First-principles data

PET-OMat-S (machine-learned potential) predicts that ceria (CeO2) in Fm-3m (-2% uniaxial strain along [110]) (remark: without LO-TO splitting) has a top optical phonon of 424 cm⁻¹. In experiments on unstrained CeO2 (cubic fluorite, Fm-3m), the highest zone-centre phonon is 464 cm⁻¹ (ceramic, 300 K, Raman scattering).
DFT-PBEsol gives Sc2Au2O3Se3 in C2 (+0.5% uniaxial strain along [100]) an energy relative to the unstrained cell of 0.186 meV/atom and a uniaxial stress, positive in tension of 0.668 GPa.
DFT (r2SCAN) gives a 2D form of Hf2TiSe3Te3 (+1.5% biaxial strain in its plane) a calculated band gap of 0.00 eV.
PET-OMAD-S (machine-learned potential) predicts that a 2D form of GeSe (+2% biaxial strain in its plane) has a lowest optical phonon at the zone centre (negative if imaginary) of 73.94 cm⁻¹.